Simulation summary

When hexagonal NbGaC2 (No. 186) is calculated with GGA-PBE, the orientationally averaged effective hole mass (harmonic average) is 0.731 m0, the polycrystalline shear modulus in the Voigt-Reuss-Hill approximation is 57.62 GPa, the VRH-averaged elastic modulus E is 153.4 GPa, the c11 is 262.5 GPa and the c12 is 124.8 GPa.
We ran GGA-PBE on Cs2LiScCl6 (Fm-3m) (at 4 GPa) and found that its volume per atom is 24.6 Å^3/atom. Experiment gives Cs2LiScCl6 (R-3m) at ambient pressure a volume of 27.66 Å³/atom (diffraction).
We ran GGA-PBEsol on cubic Ni5Ti3 (No. 229) and found that its theoretical density is 7.421 g/cc, its mean nearest-neighbor separation is 2.514 Å, its unit-cell parameter a is 5.805 Å and its average nearest-neighbor distance at the 8-coordinate Ni site is 2.514 Å.
We ran r2SCAN meta-GGA on rhombohedral AlInSc2O6 (No. 146) and found that its static k value is 15.2.